Q: What does PET-OMAD-S (machine-learned potential) give for antifluorite Na2S?
A: The cell volume per atom is 23 Å3/atom.
In experiments on it, the volume is 23.39 Å³/atom (diffraction).

Task: estimate the revPBE+D3(BJ) result for AlCaSiH [P3m1, No. 156].
Answer: cell volume per atom 16 Å3/atom

Task: estimate the DFT (PBEsol) result for CsCl-type AgLi (-1% (110) biaxial strain).
Answer: cell volume per atom 15 Å3/atom
Experimentally, unstrained AgLi (Pm-3m) has a volume of 15.90 Å³/atom (diffraction).

Task: estimate the DFT (PBEsol) result for rhombohedral NaN3 (P = 2.5 GPa).
Answer: cell volume per atom 13 Å3/atom

Task: estimate the SevenNet-l3i5 (machine-learned potential) result for GaYN2 [P3m1, No. 156] (-1% (0001) biaxial strain).
Answer: cell volume per atom 15 Å3/atom

Task: estimate the AM05 result for B2 TiOs [Pm-3m].
Answer: cell volume per atom 14 Å3/atom
In experiments on it, the volume is 14.61 Å³/atom (diffraction).

Task: estimate the DFT (PBE) result for Al2CuAg [Fm-3m, No. 225].
Answer: cell volume per atom 15 Å3/atom

Task: estimate the DFT (PBEsol) result for Al4Cu [I4/m, No. 87].
Answer: cell volume per atom 15 Å3/atom

Q: What does rVV10 give for TaNbGe [P3m1]?
A: The cell volume per atom is 19 Å3/atom.

Task: estimate the PET-OMAD-S (machine-learned potential) result for SnPd2Y [Fm-3m, No. 225].
Answer: cell volume per atom 19 Å3/atom
Experimentally, it has a volume of 18.81 Å³/atom (diffraction).

Task: estimate the r2SCAN meta-GGA result for B1 ScAs (+1.2% (001) biaxial strain).
Answer: cell volume per atom 21 Å3/atom
Experimentally, unstrained ScAs (Fm-3m) has a volume of 20.39 Å³/atom (diffraction).

Q: What does DFT (PBEsol) give for Cu [Fm-3m, No. 225] (-0.8% (001) biaxial strain)?
A: The cell volume per atom is 11 Å3/atom.
In experiments on unstrained Cu (Fm-3m), the volume is 11.81 Å³/atom (diffraction).

Q: What does DFT (PBE) give for CaZn2As2 [P-3m1]?
A: The cell volume per atom is 21 Å3/atom.
As measured, CaZn2As2 (P-3m1) has a volume of 21.03 Å³/atom (diffraction).

Task: estimate the PBE+D3 result for BaMg2Sb2 [P-3m1] (+0.8% biaxial strain in the (0001) plane).
Answer: cell volume per atom 33 Å3/atom
When unstrained BaMg2Sb2 (P-3m1) is measured, the volume is 31.92 Å³/atom (diffraction).

Q: What does DFT (PBE) give for ordered Zr0.25Ti0.75N [Cmmm, No. 65]?
A: The cell volume per atom is 10 Å3/atom.

Q: What does PET-OMat-S (machine-learned potential) give for antiperovskite Sr3NSb (P = 2 GPa)?
A: The cell volume per atom is 27 Å3/atom.

Task: estimate the DFT (PBEsol) result for BAl2As2Sb [I-4m2].
Answer: cell volume per atom 22 Å3/atom

Task: estimate the AM05 result for Hf [P6/mmm, No. 191].
Answer: cell volume per atom 21 Å3/atom
Experimentally, Hf (P63/mmc) has a volume of 22.38 Å³/atom (diffraction).

Q: What does PET-OMAD-S (machine-learned potential) give for Y2C [R-3m, No. 166] (P = 4.5 GPa)?
A: The cell volume per atom is 21 Å3/atom.
Experiment gives Y2C (R-3m) at ambient pressure a volume of 22.71 Å³/atom (diffraction).

Q: What does DFT (PBE) give for 3R-InAgO2 (P = 8 GPa)?
A: The cell volume per atom is 15 Å3/atom.
Measurements on InAgO2 (R-3m) at ambient pressure find a volume of 14.63 Å³/atom (diffraction).

Q: What does DFT (PBEsol) give for zinc-blende ZnSe [F-43m, No. 216]?
A: The cell volume per atom is 22 Å3/atom.
Experimentally, ZnSe (F-43m) has a volume of 22.55 Å³/atom (diffraction).

Q: What does DFT-LDA give for rock-salt BaTe?
A: The cell volume per atom is 41 Å3/atom.
When it is measured, the volume is 42.62 Å³/atom (diffraction).

Q: What does DFT (PBE) give for ordered Mg0.5Cd0.5Se [R-3m, No. 166]?
A: The cell volume per atom is 23 Å3/atom.

Task: estimate the DFT (PBEsol) result for cubic ReO3.
Answer: cell volume per atom 13 Å3/atom
In experiments on ReO3 (Pm-3m), the volume is 13.02 Å³/atom (diffraction).

Task: estimate the PET-OMAD-S (machine-learned potential) result for WSi3C4 [P3m1, No. 156].
Answer: cell volume per atom 11 Å3/atom

Q: What does RPBE give for SnO2 [I-42d, No. 122]?
A: The cell volume per atom is 23 Å3/atom.
When SnO2 (P42/mnm) is measured, the volume is 11.92 Å³/atom (diffraction).

Q: What does DFT-LDA give for β-AlLi (P = 5 GPa)?
A: The cell volume per atom is 14 Å3/atom.

Task: estimate the DFT-LDA result for WVC [I-4m2, No. 119].
Answer: cell volume per atom 11 Å3/atom

Task: estimate the PW91 result for Au2S [Pn-3m] (+2% biaxial strain in the (001) plane).
Answer: cell volume per atom 26 Å3/atom
As measured, unstrained Au2S (Pn-3m) has a volume of 21.09 Å³/atom (diffraction).

Q: What does PET-OMAD-S (machine-learned potential) give for ZrTiO4 [I41/amd]?
A: The cell volume per atom is 12 Å3/atom.

Task: estimate the DFT (PBEsol) result for Cu2TaTi [P-6m2, No. 187].
Answer: cell volume per atom 14 Å3/atom

Task: estimate the DFT (PBEsol) result for WSiC2 [P3m1, No. 156].
Answer: cell volume per atom 12 Å3/atom